DFT results

Calculations on tetragonal O8SiSnZn4 (space group I-4) with hybrid DFT (HSE06) yield a computed widest band gap in the vicinity of the Fermi level of 3.610 eV and a computed electronic gap between occupied and empty levels of 3.610 eV.
Calculations on monoclinic MgNa2O4Si (space group Pc) with HSE06@PBE yield a computed widest band gap in the vicinity of the Fermi level of 5.415 eV and a computed electronic gap between occupied and empty levels of 5.415 eV.
Experimentally, Cd0.5Zn0.5Se (alloy, F-43m) has a band gap of 2.1 eV (experimental value quoted from Adachi's 2009 compilation). With PW91, we obtain for tetragonal ordered Cd0.5Zn0.5Se (space group P-4m2) a computed widest band gap in the vicinity of the Fermi level of 0.849 eV and a computed electronic gap between occupied and empty levels of 0.849 eV.
With HSE06@PBE, we obtain for a sheet of BiSb3Te6 a computed widest band gap in the vicinity of the Fermi level of 1.103 eV and a computed electronic gap between occupied and empty levels of 1.103 eV.
With DFT (r2SCAN), we obtain for a neutral Al monovacancy (site 1 of 3) in rhombohedral Al5GaN6 (space group R3) (48-atom cell) a computed widest band gap in the vicinity of the Fermi level of 2.687 eV and a computed electronic gap between occupied and empty levels of 0.850 eV.
When BaSrTi2O6 (alloy, Pm-3m) is measured, the band gap is 3.46 eV (film, optical absorption edge). Calculations on BaSrTi2O6 (space group Cm) with AM05 yield a computed widest band gap in the vicinity of the Fermi level of 2.053 eV and a computed electronic gap between occupied and empty levels of 2.053 eV.
Calculations on a substitutional Mo impurity at the Nb site (site 1 of 2) in orthorhombic NbO5Ta (space group Pmm2) (1 in 4) with DFT (PBEsol) yield a computed widest band gap in the vicinity of the Fermi level of 1.190 eV and a computed electronic gap between occupied and empty levels of 0.000 eV.
In the lab, Al1.5Ga0.5O3 (alloy, R-3c) shows a band gap of 7.88 eV (film, XPS energy-loss onset). With PBE+D3(BJ), we obtain for monoclinic ordered Al1.5Ga0.5O3 (space group Cm) a computed widest band gap in the vicinity of the Fermi level of 3.934 eV and a computed electronic gap between occupied and empty levels of 3.934 eV.
Measurements on undoped Ge2In2O7 (C2/m) find a band gap of 4.43 eV. With HSE06@PBE, we obtain for the neutral Ge self-interstitial in thortveitite-type Ge2In2O7 (space group C2/m) (33-atom cell) a computed widest band gap in the vicinity of the Fermi level of 1.821 eV and a computed electronic gap between occupied and empty levels of 0.921 eV.
With PBE+D3(BJ), we obtain for a substitutional Cl impurity at the Se site in a sheet of GeSe (under -1% of biaxial strain in its plane, 1 in 16) (remark: doubtful: the moment doesn't fit the electron count, so bands are partly filled on this k-mesh) a computed widest band gap in the vicinity of the Fermi level of 1.431 eV and a computed electronic gap between occupied and empty levels of 0.000 eV.
With HSE06@PBE, we obtain for rhombohedral ordered Ge1.5Si1.5N4 (space group R-3m) a computed widest band gap in the vicinity of the Fermi level of 3.790 eV and a computed electronic gap between occupied and empty levels of 3.790 eV.
Calculations on tetragonal ordered CdSe0.5Te0.5 (space group P-4m2) with rev-vdW-DF2 yield a computed widest band gap in the vicinity of the Fermi level of 0.358 eV and a computed electronic gap between occupied and empty levels of 0.358 eV.
With HSEsol, we obtain for trigonal ordered WS1.5Se0.5 (space group P-3m1) a computed widest band gap in the vicinity of the Fermi level of 1.197 eV and a computed electronic gap between occupied and empty levels of 1.197 eV.
With DFT (r2SCAN), we obtain for trigonal AlInN6Y4 (space group P3m1) a computed widest band gap in the vicinity of the Fermi level of 1.168 eV and a computed electronic gap between occupied and empty levels of 1.168 eV.
With DFT (LDA), we obtain for a substitutional In impurity at the Zn site in orthorhombic H3Li4N3Zn (space group Imm2) (1 in 4) a computed widest band gap in the vicinity of the Fermi level of 1.479 eV and a computed electronic gap between occupied and empty levels of 0.000 eV.
With PBE+D3, we obtain for rhombohedral ClCuFH (space group R3m) (under -1% of biaxial strain in the (0001) plane (on the ordered crystal's own axes)) a computed widest band gap in the vicinity of the Fermi level of 1.109 eV and a computed electronic gap between occupied and empty levels of 1.109 eV.
With HSE06@PBE, we obtain for a neutral Te monovacancy in a sheet of ordered AlTe0.5Se0.5 (36-atom cell) a computed widest band gap in the vicinity of the Fermi level of 1.767 eV and a computed electronic gap between occupied and empty levels of 1.767 eV.
Calculations on a substitutional Cu impurity at the Cd site in trigonal CdHg2S3 (space group P3m1) (1 in 4) with hybrid DFT (HSE06) yield a computed widest band gap in the vicinity of the Fermi level of 0.639 eV and a computed electronic gap between occupied and empty levels of 0.000 eV.
Calculations on a substitutional Cd impurity at the Al site (site 3 of 4) in trigonal ordered AlSe0.75S0.25 (space group P3m1) (1 in 16) with r²SCAN+D3(BJ) yield a computed widest band gap in the vicinity of the Fermi level of 1.123 eV and a computed electronic gap between occupied and empty levels of 0.000 eV.
With DFT (r2SCAN), we obtain for trigonal ordered Cd0.5Zn0.5O (space group P3m1) a computed widest band gap in the vicinity of the Fermi level of 0.230 eV and a computed electronic gap between occupied and empty levels of 0.230 eV.
Calculations on a neutral Na monovacancy (4-fold site) in monoclinic BN2Na3 (space group P2_1/c) (24-atom cell) with DFT (r2SCAN) yield a computed widest band gap in the vicinity of the Fermi level of 2.255 eV and a computed electronic gap between occupied and empty levels of 0.000 eV.
Experiment gives undoped BaO3Zr (cubic perovskite, Pm-3m) a band gap of 5.33 eV. With HSEsol, we obtain for a substitutional N impurity at the O site in cubic BaO3Zr (space group Pm-3m) (16.7% N) a computed widest band gap in the vicinity of the Fermi level of 1.968 eV, a computed electronic gap between occupied and empty levels of 0.000 eV, a total spin magnetic moment of the cell of 1 μ_B and a largest local spin magnetic moment μ_spin of 0.614 μ_B.
Calculations on tetragonal ordered Ge2.5Si0.5N4 (space group I-4) with DFT (PBEsol) yield a computed widest band gap in the vicinity of the Fermi level of 2.251 eV and a computed electronic gap between occupied and empty levels of 2.251 eV.
As measured, undoped Ge2SSe (alloy, Pnma) has a band gap of 1.28 eV (optical absorption). With LAK, we obtain for a neutral Ge-on-Se antisite in Ge2SSe (space group R3m) (28-atom cell) a computed widest band gap in the vicinity of the Fermi level of 0.288 eV and a computed electronic gap between occupied and empty levels of 0.000 eV.
With HSE06@PBE, we obtain for the neutral Se self-interstitial in trigonal SeTe2Zn3 (space group P3m1) (24-atom cell) a computed widest band gap in the vicinity of the Fermi level of 1.730 eV and a computed electronic gap between occupied and empty levels of 1.730 eV.
With DFT (PBE), we obtain for a neutral O monovacancy (next to 1 H) in monoclinic H2KO3PS (space group Cm) (32-atom cell) a computed widest band gap in the vicinity of the Fermi level of 4.740 eV and a computed electronic gap between occupied and empty levels of 4.740 eV.
With r²SCANh, we obtain for a neutral Mg monovacancy in tetragonal KMgN2Sc (space group P-4m2) (40-atom cell) a computed widest band gap in the vicinity of the Fermi level of 1.457 eV, a computed electronic gap between occupied and empty levels of 0.000 eV, a total spin magnetic moment of the cell of 2 μ_B and a largest local spin magnetic moment μ_spin of 0.333 μ_B.
Calculations on a substitutional vanadium impurity at the Ti site in monoclinic ordered Hf0.5Ti0.5Cl4 (space group P2) (1 in 4) with PBE+D3(BJ) yield a computed widest band gap in the vicinity of the Fermi level of 1.222 eV and a computed electronic gap between occupied and empty levels of 0.285 eV.
Calculations on a substitutional C impurity at the N site (site 1 of 4) in orthorhombic InN4Sc2Y (space group Pmm2) (under +2% of biaxial strain in the (001) plane (on the ordered crystal's own axes), 12.5% C) with vdW-DF-cx yield a computed widest band gap in the vicinity of the Fermi level of 0.302 eV and a computed electronic gap between occupied and empty levels of 0.000 eV.
With DFT (PBE), we obtain for a substitutional O impurity at the N site (next to 1 In and 3 Y) in trigonal Al2InN6Y3 (space group P31m) (16.7% O) (remark: doubtful: the moment doesn't fit the electron count, so bands are partly filled on this k-mesh) a computed widest band gap in the vicinity of the Fermi level of 0.617 eV and a computed electronic gap between occupied and empty levels of 0.000 eV.
Calculations on a substitutional Nb impurity at the Zr site in trigonal S4SnZr (space group P-3m1) (25% Nb) with r²SCAN+rVV10 yield a computed widest band gap in the vicinity of the Fermi level of 0.471 eV and a computed electronic gap between occupied and empty levels of 0.000 eV.
With DFT (PBE), we obtain for tetragonal ordered CsI0.5Br0.5 (space group I4/mmm) (under -0.8% of biaxial strain in the (001) plane) a computed widest band gap in the vicinity of the Fermi level of 4.368 eV and a computed electronic gap between occupied and empty levels of 4.368 eV.